Computed values

Crystal & Space group & Theory & Theoretical lowest direct bandgap [eV] & observed \\
\hline
Cu$_{2}$MgS$_{4}$Si & No. 121 & LDA & 1.586 & Cu2MgS4Si (Pmn21): band gap = 3.2 eV (powder, UV/Vis/NIR diffuse reflectance) \\